Simulation summary

* rock-salt silver(I) bromide: PBEsol atomic volume 22.8 Å³/atom [lab value: volume 24.07 Å³/atom (diffraction)]
* AuBiH4 (space group Cmmm), at 4.5 GPa: PBE+D3(BJ) atomic volume 11.5 Å³/atom
* Mo2Ti2Ge3Si5 (space group Amm2): optB88-vdW atomic volume 15.0 Å³/atom
* Ni3Fe2 (space group I4/mmm): EAM (force field) atomic volume 11.2 Å³/atom
* iron thiochromite (space group Fd-3m): SevenNet-0 (machine-learned potential) atomic volume 16.9 Å³/atom [lab value: volume 17.83 Å³/atom (diffraction)]
* AuMg3 (space group P6_3/mmc), -1.6% biaxial strain in the (0001) plane: PBE atomic volume 20.0 Å³/atom [lab value: unstrained AuMg3 (P63/mmc): volume 19.72 Å³/atom (diffraction)]
* Lu2YScO6 (space group R32), at 4.5 GPa: MACE-MPA-0 (machine-learned potential) atomic volume 13.3 Å³/atom
* titania (space group P3_121), +2% biaxial strain in the (0001) plane: PBEsol atomic volume 19.9 Å³/atom [lab value: unstrained TiO2 (P42/mnm): volume 10.41 Å³/atom (diffraction)]
* 15R-carborundum: PBE atomic volume 10.5 Å³/atom [lab value: SiC (P3m1): volume 10.34 Å³/atom (diffraction)]
* Zn3MgO4 (space group P3m1), -0.5% biaxial strain in the (11-20) plane: MACE-MPA-0 (machine-learned potential) atomic volume 12.3 Å³/atom
* GaAu4La2Sb (space group R-3m), +1.2% biaxial strain in the (10-10) plane: PET-MAD-S 1.6 (machine-learned potential) atomic volume 23.1 Å³/atom
* NbMoN2 (space group P-3m1), -4.5% uniaxial strain along [0001]: PBEsol atomic volume 10.0 Å³/atom
* Ni9LaMg2 (space group R-3m), -1% biaxial strain in the (0001) plane: PET-OMat-S (machine-learned potential) atomic volume 13.5 Å³/atom
* BeCd3Se2Te2 (space group P3m1): PBE atomic volume 29.3 Å³/atom
* La2CoAlO6 (space group P4/mmm), at 4 GPa: MACE-MPA-0 (machine-learned potential) atomic volume 11.1 Å³/atom
* AlRu2W (space group Fm-3m): PBE atomic volume 14.4 Å³/atom
* MoSnS4 (space group P-6m2), +1% biaxial strain in the (0001) plane: LDA atomic volume 19.0 Å³/atom
* GeHf3O8 (space group R3m): AM05 atomic volume 27.4 Å³/atom
* BiSi3 (space group Im-3m): SevenNet-0 (machine-learned potential) atomic volume 20.8 Å³/atom
* zinc tin nitride (space group P-6m2): PBE+D3(BJ) atomic volume 14.8 Å³/atom
* Hg2RbAsSe (space group I-4m2): PET-OMAD-S+D3(BJ) (machine-learned potential) atomic volume 32.0 Å³/atom
* AlSc2 (space group P6_3/mmc): PET-MAD-S 1.6 (machine-learned potential) atomic volume 21.3 Å³/atom
* SnSi2CGe2 (space group Imm2), +1.2% biaxial strain in the (100) plane: PBE atomic volume 20.0 Å³/atom
* V2ZrHfSi4 (space group Pmm2), at 10 GPa: r²SCAN atomic volume 14.7 Å³/atom
* lanthanum yttriate (space group P3m1), at 5 GPa: LDA atomic volume 13.9 Å³/atom
* AlGaAsSb (space group P3m1): SevenNet-0 (machine-learned potential) atomic volume 26.7 Å³/atom
* Co2LaGe2 (space group I4/mmm), at 8 GPa: PET-OMat-S (machine-learned potential) atomic volume 16.2 Å³/atom
* scandium orthoaluminate (space group R3c): LDA atomic volume 9.4 Å³/atom [lab value: ScAlO3 (Pnma): volume 9.30 Å³/atom (diffraction)]
* SbCrNbO6 (space group P321): PBE+U atomic volume 12.4 Å³/atom
* alpha-lithium gallium oxide, -1.5% uniaxial strain along [0001]: PW91 atomic volume 9.2 Å³/atom [lab value: unstrained LiGaO2 (Pna21): volume 10.75 Å³/atom (diffraction)]
* hafnium orthosilicate (space group P2): PET-OMat-S (machine-learned potential) atomic volume 17.1 Å³/atom [lab value: HfSiO4 (I41/amd): volume 10.73 Å³/atom (diffraction)]
* barium tin oxide (space group Imma), +0.8% uniaxial strain along [001]: rigid-ion Morse (force field) (remark: doubtful) atomic volume 14.1 Å³/atom [lab value: unstrained BaSnO3 (Pm-3m): volume 13.87 Å³/atom (diffraction)]